Calculated properties

When Ba4N2HI (R-3m) is calculated with HSE06, the average volume per atom is 28 Å³/atom.
We ran SCAN on CsCl-type RhIn ((110)-plane biaxial strain: -0.8%) and found that its average volume per atom is 16 Å³/atom. As measured, unstrained RhIn (Pm-3m) has a volume of 16.32 Å³/atom (diffraction).
We ran PET-OMAD-S (machine-learned potential) on Cu2Hg2In2TeS5 (P1) and found that its average volume per atom is 24 Å³/atom.
When BaSrCa2Sn2 (Pmn21) is calculated with LDA, the average volume per atom is 34 Å³/atom.
When LaInO3 (P6_3/mmc) (16 GPa) is calculated with SevenNet-0 (machine-learned potential), the average volume per atom is 15 Å³/atom. As measured, LaInO3 (Pnma) at ambient pressure has a volume of 13.97 Å³/atom (295 K, diffraction).
We ran r2SCAN on LaCuZn2 (R3m) and found that its average volume per atom is 20 Å³/atom.
We ran PBEsol on Ge5Si (I-4m2) ((001)-plane biaxial strain: +0.8%) and found that its average volume per atom is 22 Å³/atom.
We ran HSE06 on Ir3RhP4S4 (R3) and found that its average volume per atom is 15 Å³/atom.
When CuAl5 (C2/m) is calculated with EAM (force field), the average volume per atom is 16 Å³/atom.
We ran MS-PBEl on CdZrCu4 (F-43m) and found that its average volume per atom is 14 Å³/atom.
When Pt3Si (I4/mcm) is calculated with HISS, the average volume per atom is 14 Å³/atom.
When CsBaAs (P4/nmm) is calculated with r2SCAN, the average volume per atom is 47 Å³/atom.
When BaFeO3 (Pm-3m) ((001)-plane biaxial strain: -2.25%) is calculated with HSE06, the average volume per atom is 12 Å³/atom. Measurements on unstrained BaFeO3 (R3m) find a volume of 13.08 Å³/atom (293 K, diffraction).
When LiBeAs (P4/nmm) is calculated with LDA, the average volume per atom is 14 Å³/atom. Experiment gives it a volume of 14.57 Å³/atom (diffraction).
When BeHg3Se2Te2 (Pmm2) is calculated with r2SCAN+rVV10, the average volume per atom is 28 Å³/atom.
We ran mBEEF on cubic Li2S and found that its average volume per atom is 15 Å³/atom. In the lab, it shows a volume of 15.62 Å³/atom (diffraction).
When ScAlN2 (P-4m2) ((001)-plane biaxial strain: -2%) is calculated with r2SCAN, the average volume per atom is 12 Å³/atom.
When SnGeSSe (R3m) (+1.5% biaxial strain in the (0001) plane) is calculated with r2SCAN, the average volume per atom is 25 Å³/atom.
When Rb2Li2TeSe (Imma) (-1% uniaxial strain along [001]) is calculated with r2SCAN, the average volume per atom is 30 Å³/atom.
When Ca2Ag5AuGa4 (Immm) is calculated with r2SCAN+SOC, the average volume per atom is 19 Å³/atom.
When Rb2InBiI6 (R3) (1 GPa) is calculated with PET-OMAD-S (machine-learned potential) (remark: doubtful), the average volume per atom is 42 Å³/atom.
We ran r2SCAN+D3(BJ) on Nb3MoS8 (R3m) ((0001)-plane biaxial strain: -1.5%) and found that its average volume per atom is 18 Å³/atom.
We ran r2SCAN on delafossite AgAlO2 (R-3m) and found that its average volume per atom is 11 Å³/atom. Experimentally, AgAlO2 (P63/mmc) has a volume of 11.09 Å³/atom (diffraction).
We ran HSE06 on Sc3Sb (Pm-3n) and found that its average volume per atom is 23 Å³/atom.